First-principles data

With r²SCAN, we obtain for trigonal BAl3P3Sb in P3m1 (remark: without LO-TO splitting) a highest optical phonon frequency at Γ of 671 cm^-1.
Calculations on tetragonal PbGe3 in I-42d with GGA-PBEsol (remark: without LO-TO splitting) yield a highest optical phonon frequency at Γ of 258 cm^-1.
With HSE06, we obtain for rhombohedral magnesium hexafluorostannate (MgSnF6) in R-3 (remark: without LO-TO splitting) a highest optical phonon frequency at Γ of 647 cm^-1.
With GGA-PBEsol, we obtain for monoclinic LiC2O2 in C2/m (biaxially strained by +2% in the (010) plane) (remark: without LO-TO splitting) a highest optical phonon frequency at Γ of 1819 cm^-1.
In the lab, BeSe (F-43m) shows a highest zone-centre phonon of 501 cm⁻¹ (film, Raman scattering). Calculations on tetragonal beryllium selenide (BeSe) in P4/nmm with r2SCAN+D3(BJ) (remark: without LO-TO splitting) yield a highest optical phonon frequency at Γ of 619 cm^-1.
Calculations on rhombohedral AgBr3 in R-3m with PET-OMAD-S (machine-learned potential) (remark: without LO-TO splitting) yield a highest optical phonon frequency at Γ of 176 cm^-1.
With PET-OMat-S (machine-learned potential), we obtain for trigonal KRhSe2 in P-3m1 (remark: without LO-TO splitting) a highest optical phonon frequency at Γ of 223 cm^-1.
Calculations on trigonal BaGaSb in P3m1 with r²SCAN (remark: without LO-TO splitting) yield a highest optical phonon frequency at Γ of 162 cm^-1.
Calculations on monoclinic Rb2KTlI4 in P2/m with HSE06 (remark: without LO-TO splitting) yield a highest optical phonon frequency at Γ of 101 cm^-1.
With SevenNet-l3i5 (machine-learned potential), we obtain for rhombohedral CuSc2O in R3m (remark: doubtful: it relaxed to a cell whose proportions differ from the given one's by over 8%; without LO-TO splitting) a highest optical phonon frequency at Γ of 502 cm^-1.
Calculations on rhombohedral Ta2PtGa3 in R-3m (at the lattice parameters of Ta2PtCu3) with GGA-PBEsol (remark: without LO-TO splitting) yield a highest optical phonon frequency at Γ of 410 cm^-1.
With GGA-PBEsol, we obtain for orthorhombic Fr3CsPt2H4 in Amm2 (biaxially strained by -1.5% in the (100) plane) (remark: without LO-TO splitting) a highest optical phonon frequency at Γ of 1996 cm^-1.
Calculations on α-ThSi2-type lanthanum disilicide with rev-vdW-DF2 (remark: without LO-TO splitting) yield a highest optical phonon frequency at Γ of 400 cm^-1.
Calculations on tetragonal RbNaBe2P2 in P4mm with r²SCAN (remark: without LO-TO splitting) yield a highest optical phonon frequency at Γ of 584 cm^-1.
With HSE06+D3(BJ), we obtain for monoclinic ZrSeS4 in P2/m (remark: without LO-TO splitting) a highest optical phonon frequency at Γ of 357 cm^-1.
With GGA-PBEsol, we obtain for trigonal ScGaWO6 in P-31c (remark: without LO-TO splitting) a highest optical phonon frequency at Γ of 802 cm^-1.